Compound	Space group	Case	Functional	Remark	Result	measured
Mn1 Ru2 Se5	Pca21, #29	-	r²SCAN+rVV10	-	calculated E_gap 0.08 eV	-
Be2 Mg1 V1	P3m1, #156	-	DFT (r2SCAN)	-	volumetric mass density 2.96 g/cc; signed distance to the hull of all other phases (positive above) 196 meV per atom; atomisation energy per atom 3.48 eV/atom; N(EF) 0.44 per eV per atom	-
chalcopyrite CuFeS2	-	-	DFT (r2SCAN)	-	bulk modulus B 83 GPa	bulk modulus = 69.9 GPa (chalcopyrite, tetragonal, powder, high-pressure X-ray diffraction)
Ba8 O27 Ta9	P4/mmm, #123	(100) face	DFT (r2SCAN)	-	workfunction 1.99 eV	-
Al6 Ge1	Fm-3m, #225	-	DFT (r2SCAN)	-	volumetric mass density 3.08 g/cc; signed distance to the hull of all other phases (positive above) 206 meV per atom; atomisation energy per atom 3.43 eV/atom; N(EF) 0.31 per eV per atom	-
Au1 O6 Ru2 Y1	P21/c, #14	-	DFT (r2SCAN)	-	atomic volume 12.3 A^3/atom	-
Al1 Ge1 Mn6 Ti4	I4mm, #107	-	PBEsol+DMFT at 600 K with a fixed double counting, paramagnetic	-	paramagnetic DMFT band gap 0.0 eV; m*/m_DFT from DMFT 2.60; electronic specific heat coefficient γ per formula unit from dynamical mean-field theory 123.2 mJ/(mol K²); highest DMFT-calculated instantaneous local moment along the quantization axis 2.56 μ_B; maximum persistent local magnetic moment along one axis in the paramagnetic state (DMFT) 1.80 μ_B	-
MgSn2Sb2	R-3m	-	r²SCAN+rVV10	-	magnetic moment 0.00 μB per atom	-
Mo2 O3	Pbcn, #60	-	r²SCAN+U	-	site magnetic moment (max.) 1.69 μ_B; magnetisation μ0M 0.00 T; energetic preference for ferromagnetism over the lowest-lying alternative ordering -155 meV per magnetic atom	-
Al1 Mo4 N5	P21212, #18	-	DFT (r2SCAN)	-	magnetic moment 0.00 μB per atom	-
Be4 Ti1 V1	F-43m, #216	-	DFT (r2SCAN)	-	bulk modulus B 137 GPa	-
Nb13 O15 V2	P4/mmm, #123	-	DFT (r2SCAN)	-	rigidity modulus 149 GPa; modulus of elasticity in tension 372 GPa	-
TiCO3	P1	-	r²SCAN+U+rVV10	-	atomic volume 11.2 A^3/atom	-
Fe6GaGe	P-6m2	-	DFT (r2SCAN)	-	calculated E_gap 0.00 eV	-
Ir1 U2 Zn3	P63/mmc, #194	-	DFT (r2SCAN)	-	calculated E_gap 0.00 eV	-
Ge1 In8 Te14	P2221, #17	-	r²SCAN+rVV10	-	calculated E_gap 0.72 eV	-
MoTcO5	C2	-	r²SCAN+U	-	volumetric mass density 4.44 g/cc; signed distance to the hull of all other phases (positive above) 219 meV per atom	-
As2 Hf1 Ni1	Pbam, #55	-	r²SCAN+rVV10	-	E_form -0.76 eV/atom	-
B3 Pt1 Zr3	C2/m, #12	-	DFT (r2SCAN)	-	atomic volume 14.0 A^3/atom	-
Au1 Fe1 Ni2	Pmc21, #26	-	DFT (r2SCAN)	-	E_form -0.04 eV/atom	-
ScSiCN	P63mc	-	DFT (r2SCAN)	-	volumetric mass density 3.68 g/cc; signed distance to the hull of all other phases (positive above) 175 meV per atom; atomisation energy per atom 6.34 eV/atom	-
Hg1 Mg1 Ni2 O4	P-3m1, #164	start: HSE06	spin-polarised G0W0@HSE06	-	height of the lowest empty d state above the conduction band bottom from one-shot GW on top of HSE06 3.62 eV	-
F3 Li1 V1	R3c, #161	-	r²SCAN+U	-	site magnetic moment (max.) 2.28 μ_B; magnetisation μ0M 0.64 T; energetic preference for ferromagnetism over the lowest-lying alternative ordering 1 meV per magnetic atom	-
As2 Rb6 S4 Se3 Te1	P21/m, #11	-	hybrid DFT (HSE06)	-	calculated E_gap 2.56 eV	-
NbCo2As3	R-3m	-	r²SCAN+rVV10	-	magnetic moment 0.00 μB per atom	-
Ga2 O3 Zr1	P21/c, #14	-	DFT (r2SCAN)	-	atomic volume 14.7 A^3/atom	-
P3 Ru2 Ti1	Pnma, #62	no spin	r²SCAN+rVV10	-	atomic volume 14.0 A^3/atom	-
As2 Ba1 Mn4 Te2	I4/mmm, #139	-	hybrid DFT (HSE06)	-	calculated direct band gap 1.31 eV; bandgap calculated with spin–orbit coupling (SOC) 1.21 eV	-
O5 Ta1 Y2	P42/m, #84	-	DFT (r2SCAN)	-	magnetic moment 0.00 μB per atom	-
Al2 As3 In1	Imm2, #44	-	DFT (r2SCAN)	-	magnetic moment 0.00 μB per atom	-
Co4 Ni4 Pd1	Cmcm, #63	-	DFT (r2SCAN)	-	atomic volume 11.1 A^3/atom	-
Al1 Mn1 O5 Zr1	Cc, #9	-	r²SCAN+U	the magnetic order is undecided	site magnetic moment (max.) 3.50 μ_B; magnetisation μ0M 0.11 T; magnitude of the spin polarisation P at the Fermi energy 37 %; energetic preference for ferromagnetism over the lowest-lying alternative ordering -6 meV per magnetic atom	-